First-principles data

Crystal  Symmetry  System  Method  Remark  Theoretical lowest direct bandgap [eV]  measured
β-HgS  F-43m  -  hybrid DFT (HSE06)  -  0.386  HgS (F-43m): optical gap = 0.54 eV (film, absorption edge from transmission and reflection)
ScInO3  R-3  (0001) surface, 4.8 Å film  DFT (PBEsol)  -  2.193  -
Ga2Al3As4Sb  R3m  -  DFT (PBEsol)  doubtful: the gap is so narrow that the bands may be crossed or inverted  0.107  -
GaAl2P2As  Imm2  (010) surface, 3.9 Å film  DFT (PBEsol)  -  1.921  -
α-GeSe  #62  freestanding sheet, 3 layers  PBE0@PBE  -  2.049  GeSe (Pnma): smallest direct gap = 1.52 eV (nanostructure, 4 layers, diffuse reflectance)
Cd1 Mg2 O3(110) surface  #139  4.4 Å film  PBE0@PBE  -  4.463  -
β-TaNO  P21/c  (001) surface, 10.3 Å film  DFT (PBEsol)  -  1.817  bulk TaNO (P21/c): smallest direct gap = 2.67 eV (powder, optical)
Cd1 Cl2  #166  freestanding sheet, 2 layers  PBE0@PBE  -  5.806  bulk Cd1 Cl2 (R-3m): band gap = 6.4 eV (single crystal, near-normal-incidence reflectance)
Al1 In2 N3(100) surface  #36  10.2 Å film  HSE06@PBE  -  1.929  -
Ag1 Co1 O2(11-20) surface  #166  7.1 Å film  DFT (r2SCAN)  -  0.146  -
1T-HfSe2  -  freestanding sheet, 5 layers  PBE0@PBE  -  3.014  bulk HfSe2 (1T, P-3m1): smallest direct gap = 2.02 eV (reflectivity)
phenacite-type Ge3N4(0001) surface  -  4.7 Å film  PBE+D3  -  0.322  -